First-principles data

Crystal & Symmetry & Case & Functional & V/N [A^3/atom] & measured \\
\hline
ferric oxide & R$\bar{3}$c, No. 167 & -4.5% (0001) biaxial strain & MACE-MPA-0 (machine-learned potential) & 10.3 & unstrained Fe2O3 (C2/c): volume 10.07 Å³/atom (293 K, diffraction) \\
SnSiO$_{4}$ & Cmmm, No. 65 & +0.75% (001) biaxial strain & PBEsol+D3(BJ) & 10.1 & - \\